First-principles data

## cesium carbonate in P2_1/c
BEEF-vdW results
cell volume per atom: 22.9 Å³/atom
experiment: volume 21.21 Å³/atom (diffraction)

## TaV2 Laves phase in Fd-3m
optB88-vdW results
second-order elastic constant C33: 253 GPa
second-order elastic constant C44: 28.0 GPa
second-order elastic constant C66: 28.0 GPa

## barium yttrium indium telluride (Ba2YInTe5) in Cmc2_1
PBE results
cell parameter a: 4.575 Å
lattice parameter b: 20.555 Å
cell length c: 14.291 Å
experiment: a = 4.514, b = 20.087, c = 14.093 Å (153 K, diffraction, on the paper's own axes)

## Ni2B in I4/mcm
r2SCAN0 results
cell volume per atom: 8.3 Å³/atom
experiment: volume 8.82 Å³/atom (diffraction)